Crystal, Space group, System, Theory, Remark, Result, measured
tetragonal BaCaO6Zr2, P4/mmm, -, LDA, doubtful, calculated density 5.516 g/cc, -
rhombohedral copper indium telluride, R-3m, -, PBEsol, -, calculated density 7.518 g/cc; mean nearest-neighbour distance 2.817 angstrom; a-axis lattice constant 4.049 angstrom; average In-site bond length (6 nearest neighbors) 3.034 angstrom, "CuInTe2 (chalcopyrite, I-42d): density 6.1 g/cm³"
CuAu-ordered AlGaAs2, P-4m2, -, PBE, -, calculated density 4.328 g/cc; mean nearest-neighbour distance 2.483 angstrom; a-axis lattice constant 4.062 angstrom; length of lattice vector c 5.732 angstrom; average As-site bond length (4 nearest neighbors) 2.486 angstrom, -
Li2CoNiO4, P-3m1, -, PBE, -, calculated density 4.711 g/cc; mean nearest-neighbour distance 1.999 angstrom; a-axis lattice constant 2.863 angstrom; length of lattice vector c 9.707 angstrom; average Li-site bond length (6 nearest neighbors) 2.160 angstrom, -
baddeleyite-type hafnium oxide, -, -, PBE, -, calculated density 9.863 g/cc; mean nearest-neighbour distance 2.089 angstrom; a-axis lattice constant 5.164 angstrom; b 5.208 angstrom; length of lattice vector c 5.346 angstrom; angle between the a and c axes of the conventional cell 99.65 degrees, "density 10.108 g/cm³ (monoclinic, baddeleyite type, 298 K, X-ray density), a = 5.116, b = 5.172, c = 5.295 Å (on the paper's own axes)"
monoclinic Hg6SSe5, Cm, -, r²SCAN, -, calculated density 7.759 g/cc; mean nearest-neighbour distance 2.638 angstrom; a-axis lattice constant 22.59 angstrom; b 4.349 angstrom; length of lattice vector c 7.531 angstrom; angle between the a and c axes of the conventional cell 109.4 degrees, -
cubic BaEuHfO6Ti, F-43m, -3% equibiaxial strain in (001), PBE, -, calculated density 7.864 g/cc; mean nearest-neighbour distance 2.129 angstrom; shortest O–neighbor distance in the first coordination shell 1.920 angstrom; largest O–ligand distance in the first coordination shell 2.104 angstrom; out-of-plane strain normal to (001) 1.981 %, -
orthorhombic Ni5Pt, Cmmm, ↑↓↑↓ spin stacking of (100) planes, PBE, "doubtful: the run may have ended in a false, metastable or unconverged electronic or spin state", calculated density 11.59 g/cc; mean nearest-neighbour distance 2.501 angstrom, -
orthorhombic BeCTeTi, I2_12_12_1, -, r²SCAN, -, calculated density 4.510 g/cc; mean nearest-neighbour distance 2.032 angstrom; a-axis lattice constant 4.705 angstrom; b 4.878 angstrom; length of lattice vector c 12.61 angstrom; average Ti-site bond length (2 nearest neighbors) 1.991 angstrom, -
GeSiO3, Amm2, -, PBE, -, calculated density 4.055 g/cc; mean nearest-neighbour distance 1.766 angstrom; a-axis lattice constant 3.009 angstrom; b 5.839 angstrom; length of lattice vector c 6.932 angstrom; average Si-site bond length (4 nearest neighbors) 1.681 angstrom, -
monoclinic O6SnSr2Ti, C2/m, -, PBE, -, calculated density 5.617 g/cc; mean nearest-neighbour distance 2.103 angstrom; a-axis lattice constant 9.815 angstrom; b 5.674 angstrom; length of lattice vector c 5.704 angstrom; angle between the a and c axes of the conventional cell 125.4 degrees, -
tetragonal MoO12Re2Te, P4mm, -, PBEsol, -, calculated density 5.586 g/cc; a-axis lattice constant 5.387 angstrom; length of lattice vector c 8.071 angstrom; average Te-site bond length (6 nearest neighbors) 2.069 angstrom, -